First-principles data

Crystal & Symmetry & System & Method & Remark & Result & measured \\
\hline
rock-salt InN & Fm-3m & - & GFN1-xTB (tight binding) & - & modulus of rigidity (Hill average) 72.00 GPa; Hill-averaged Young's modulus 180.9 GPa; single-crystal elastic constant C11 288.3 GPa; single-crystal elastic constant C12 41.67 GPa; single-crystal elastic constant C44 49.45 GPa; Poisson's ratio (Hill) 0.257 & - \\
GeSi2 & P-3m1 & -1.2% biaxial strain in the (0001) plane & GGA-PBEsol & - & computed energy band gap 0.18 eV & - \\
ZrMn6Ga6 & Immm & - & GGA-PBE & - & largest local spin magnetic moment μ_spin 1.860 μB & - \\
delta′-niobium nitride & - & input structure in space group P63/mmc & GGA-PBEsol & - & elastic Debye temperature θD 750.5 K & NbN (hexagonal epsilon-NbN, P63/mmc): Debye temperature = 738 K (ceramic, 300 K, from elastic constants, ultrasonic interferometry) \\
Ba3ZrTi2O9 & Pmm2 & -2.4% uniaxial strain along [010] & GGA-PBEsol & - & a 4.077 angstrom; unit-cell parameter b 11.74 angstrom; lattice parameter c 4.171 angstrom; mass density 6.181 g/cm³; average distance from each atom to its closest neighbor 2.104 angstrom; min. Ti–1NN distance 1.819 angstrom & - \\
α-V2O5 & Pmmn & +0.5% biaxial strain in the (100) plane & GGA-PBEsol & - & a 3.530 angstrom; unit-cell parameter b 11.59 angstrom; lattice parameter c 4.356 angstrom; mass density 3.389 g/cm³; average distance from each atom to its closest neighbor 1.691 angstrom; min. O–1NN distance 1.583 angstrom & V2O5 (Pmmn): a = 11.51, c = 4.37 Å (single crystal, on the paper's own axes); unstrained V2O5 (rhombic, Pmmn): density = 3.357 g/cm³ (291 K) \\
Ni2CuSn & Fm-3m & - & r²SCAN & doubtful: it includes the strain energy of another functional's geometry & enthalpy of formation -0.11 eV atom⁻¹ & - \\
GeSe (germanium selenide) & - & sheet, ε_biax = +0.8% in plane & GGA-PBE & - & ionization potential (IP) 4.42 eV & - \\
Cu (copper) & No. 139 & - & LDA & - & density of states within about 0.2 eV of the Fermi energy 0.295 states/eV per atom; average band velocity magnitude at EF 11.10 10⁵ m/s & - \\
BiSbS3 & - & sheet & PBE0@PBE & - & electron affinity χ 4.55 eV & - \\
ferroelectric orthorhombic hafnium oxide & - & uniaxially strained by +2% along [100] & CHGNet 0.3.0+D3(BJ) (machine-learned potential) & - & volume per atom 11.2 A^3/atom & unstrained HfO2 (P21/c): volume = 11.53 Å³/atom (diffraction) \\
CuPt-ordered GaInP2 & - & -0.75% biaxial strain parallel to (0001) & GGA-PBE & - & orientationally averaged effective hole mass (harmonic average) 0.149 m0; elastic strain energy 1.289 meV per atom; average in-plane stress (σxx + σyy)/2 (tensile > 0) -1.106 GPa & - \\
NbTaLi2O6 & No. 146 & pressure: 3 GPa & LDA & - & volume per atom 10.0 A^3/atom & - \\
CrMnO4 & Cmcm & - & PBE+U & - & a 5.627 angstrom; unit-cell parameter b 8.586 angstrom; lattice parameter c 6.692 angstrom & a = 5.588, b = 8.457, c = 6.521 Å (298 K, diffraction, on the paper's own axes) \\
ReMo3S8 & No. 187 & - & PBE+D3(BJ) & - & enthalpy of formation -0.86 eV atom⁻¹ & - \\
TiZrNb2O8 & No. 25 & - & GGA-PBE & doubtful: it includes the strain energy of another functional's geometry & enthalpy of formation -2.79 eV atom⁻¹ & - \\
In2Ga3Sb5 & C2 & - & GGA-PBE & - & volume per atom 32.5 A^3/atom & - \\
InGaN2 & P3m1 & -0.5% uniaxial strain along [0001] & GGA-PBEsol & - & average strain perpendicular to the loading direction 0.158 % & - \\
MnRh2O4 & Fd-3m & +6.75% shear strain between [001] and [110] & GGA-PBEsol & - & magnetic moment 0.00 μ_B/atom & - \\
Zn3Cd3Mg2O8 & No. 156 & +2.4% biaxial strain parallel to (11-20) & HSE06@PBE & - & computed energy band gap 1.60 eV & - \\
Hf4AgZnAl6 & C2/m & +3% shear strain between [010] and [100] & rev-vdW-DF2 & - & computed energy band gap 0.00 eV & - \\
WS3 (tungsten trisulfide) & No. 221 & +1.5% biaxial strain parallel to (001) & optB88-vdW & - & volume per atom 26.4 A^3/atom & - \\
CsRbBr2 & P-3m1 & - & MACE-MPA-0 (machine-learned potential) & - & volume per atom 47.0 A^3/atom & - \\
In2Mn3Re3C2 & No. 47 & - & PET-OMat-S (machine-learned potential) & not the ground state; without LO-TO splitting & top zone-centre optical mode 794 1/cm & - \\
α-LiH2N & No. 82 & - & PBE0@PBE & - & computed lowest direct bandgap 5.792 eV & - \\
enargite Cu3AsS4 & - & - & LDA & - & volume per atom 17.3 A^3/atom & volume = 18.37 Å³/atom (diffraction) \\
GeSiO4 & No. 5 & +1.6% biaxial strain parallel to (001) & LDA & - & electron effective mass 1.07 m0 & - \\
Al2Ti4CN & No. 164 & - & GGA-PBEsol & - & enthalpy of formation -1.03 eV atom⁻¹ & - \\
γ-silver sulfide iodide & - & - & r2SCAN+D4 & - & single-crystal elastic constant C13 38.77 GPa; single-crystal elastic constant C33 64.78 GPa; single-crystal elastic constant C44 9.14 GPa; Poisson's ratio (Hill) 0.393; longitudinal wave speed cL in a polycrystal 3.116 km s⁻¹; speed of sound (shear waves, polycrystal) 1.310 km s⁻¹ & - \\
AlInCdO4 & No. 160 & -1.6% biaxial strain parallel to (11-20) & GGA-PBEsol & - & electron effective mass 0.23 m0 & - \\
CuAl2 (copper dialuminide) & No. 139 & - & MACE-MPA-0 (machine-learned potential) & - & min. optical phonon freq. at Γ (imag. as negative) 139.4 1/cm & - \\
CoPd & R-3m & - & GGA-PBE & - & magnetic moment 1.08 μ_B/atom & CoPd (Fm-3m): saturation moment per atom = 1.16 μB (extrapolated to 0 K and infinite field, magnetic induction) \\